formula, space group, system, functional, result, expt.
TiW2Ta2, "Cm, no. 8", -2.4% uniaxial deformation along [001], optB88-vdW, DOS near E_F (about ±0.2 eV) 1.125 states/eV per atom, -
TcN, "P63/mmc, no. 194", -, optB88-vdW, cell volume per atom 9.8 Å3/atom, -
hexagonal-diamond Ge, "P63/mmc, no. 194", +1% uniaxial deformation along [11-20], DFT (PBEsol), lattice constant a 4.009 Å; cell length c 6.596 Å; density 5.222 g/cc; mean nearest-neighbour (NN) spacing 2.459 Å; minimum distance from Ge to its nearest neighbors 2.459 Å; maximum first-shell Ge–neighbour separation r_max 2.474 Å, "Ge (P63/mmc): a = 3.986, c = 6.577 Å (nanostructure, synchrotron X-ray diffraction); unstrained Ge (α, Fd-3m): density = 5.32 g/cm³"
CuInV2O6, "P4/mmm, no. 123", -, DFT (PBEsol), ΔE_f -1.65 eV per atom, -